N-type carriers in Ag3BiS3 [R3c, rhombohedral] was studied in r2SCAN + spin-orbit coupling (remark: The undoped crystal's own electrons and holes change the coefficient by 10 μV/K or more up to 10¹⁹ per cm³ at 900 K, and the second set's often at heavier doping and lower temperature too. Those values hang on the gap, and on giving electrons and holes the same relaxation time. r2SCAN usually makes a gap too narrow. HSE06 gives these bands a gap of 1.28 eV), where its S (900 K, doping 1e+18 cm⁻³) equals -170 uV/K, its S (900 K, doping 1e+19 cm⁻³) equals -457 uV/K, its S (900 K, doping 1e+20 cm⁻³) equals -277 uV/K and its S (900 K, doping 1e+21 cm⁻³) equals -102 uV/K.
Mg4V2O9 [P-3c1, trigonal] was studied in r2SCAN, where its nearest-neighbour V–O distance equals 1.77 Å and its nearest-neighbour Mg–O distance equals 1.98 Å.
Hole carriers in TeO2 [C2/c, monoclinic] was studied in r2SCAN + spin-orbit coupling, where its S (300 K, doping 1e+18 cm⁻³) equals 530 uV/K, its S (300 K, doping 1e+19 cm⁻³) equals 333 uV/K, its S (300 K, doping 1e+20 cm⁻³) equals 153 uV/K and its S (300 K, doping 1e+21 cm⁻³) equals 46 uV/K.
KTb2CuS4 [Cmcm, orthorhombic] (T = 300 K) was studied in r2SCAN, where its v_median of heat carriers along the axis of largest κ equals 1.6 km/s and its τ_median of heat carriers along the axis of largest κ equals 14 ps.
Within r2SCAN + spin-orbit coupling, holes in NaGeTaO5 [C2/c] (remark: The holes are so heavy that they may hop rather than move in bands, which the calculation assumes) is found to have a max. power factor/τ (T = 300 K) of 15 ×10¹⁰ W/(m K² s), a max. power factor/τ (T = 600 K) of 22 ×10¹⁰ W/(m K² s) and a max. power factor/τ (T = 900 K) of 25 ×10¹⁰ W/(m K² s).
MgSc2HfO6 [R3, rhombohedral] was studied in r2SCAN, where its wavenumber of the most intense infrared band equals 422 cm^-1, its integrated IR intensity (strongest peak) equals 2124 km/mol, its total infrared absorption intensity equals 10144 km/mol and its highest infrared-active longitudinal optical mode frequency equals 726 cm^-1.
Within r2SCAN, LiB6C [Amm2] is found to have a highest infrared-active longitudinal optical mode frequency of 1501 cm^-1.
Ca3Al2P4 [C2/c, monoclinic] was studied in HSE06, where its ion-clamped dielectric constant equals 7.42, its refractive index equals 2.72, its refractive index anisotropy (Δn) equals 0.125, its electronic zero-frequency reflectivity R(0) equals 0.214 and its high-frequency polarizability α_∞ equals 32.6 Å³ per formula unit.
Within r2SCAN+U and HSE06, MnScO3 [P63cm, hexagonal] is found to have an elastic stiffness constant C11 of 252 GPa, an elastic stiffness constant C12 of 156 GPa, an elastic stiffness constant C13 of 128 GPa, an elastic stiffness constant C33 of 386 GPa and an elastic stiffness constant C44 of 108 GPa.
Within r2SCAN + spin-orbit coupling, n-type carriers in Cu2InAlSe4 [I-4, tetragonal] (remark: The undoped crystal's own electrons and holes change the coefficient by 10 μV/K or more up to 10¹⁸ per cm³ at 900 K, and the second set's often at heavier doping and lower temperature too. Those values hang on the gap, and on giving electrons and holes the same relaxation time. r2SCAN usually makes a gap too narrow. HSE06 gives these bands a gap of 1.42 eV) is found to have a S (300 K, doping 1e+18 cm⁻³) of -213 uV/K, a S (300 K, doping 1e+19 cm⁻³) of -74 uV/K and a S (300 K, doping 1e+20 cm⁻³) of -23 uV/K.
Within r2SCAN, CdPdF6 [R-3, rhombohedral] (T = 300 K) is found to have a percentage ratio of third-order to harmonic forces under classical thermal sampling of 18, a percent of heat-carrying phonon scattering due to four-phonon processes of 18 and a percentage of κ_lat carried by phonon coherences of 9.
Within r2SCAN, SrCdAsH [P63mc, hexagonal] is found to have a u_rms,∥c(Sr, 298 K) of 0.100 Å, an rms displacement of Sr perpendicular to c at 298 K of 0.100 Å, a u_rms,∥c(Cd, 298 K) of 0.105 Å, an rms displacement of Cd perpendicular to c at 298 K of 0.103 Å, a u_rms,∥c(As, 298 K) of 0.104 Å and an rms displacement of As perpendicular to c at 298 K of 0.087 Å.
LiH2PO4 [Pna21, orthorhombic] was studied in r2SCAN, where its volume per atom equals 10.2 Å3/atom. In the lab, LiH2PO4 (Pna21) shows a volume of 10.29 Å³/atom (diffraction).
Y5Ir2O12 [C2/m, monoclinic] was studied in r2SCAN, where its mean vibrational frequency equals 334 cm^-1, its Debye temperature θ_D from the average phonon frequency equals 642 K, its widest phononic band gap equals 0 cm^-1, its phonon zero-point energy E_ZP equals 62.2 meV per atom and its c_V(298 K) equals 0.366 J g⁻¹ K⁻¹.
Within r2SCAN + spin-orbit coupling, n-type carriers in Ca3Ga2O6 [I4/mmm, tetragonal] is found to have a S (900 K, doping 1e+18 cm⁻³) of -550 uV/K, a S (900 K, doping 1e+19 cm⁻³) of -354 uV/K and a S (900 K, doping 1e+20 cm⁻³) of -170 uV/K.
Within r2SCAN, Ta3B2 [P4/mbm, tetragonal] is found to have a compressive thermal stress along a per unit temperature rise in a fixed cell at 300 K of 4.2 MPa/K, a ∂P_b/∂T at constant strain at 300 K of 4.2 MPa/K and a thermal pressure slope ∂P_th/∂T along c at 300 K of 3.8 MPa/K.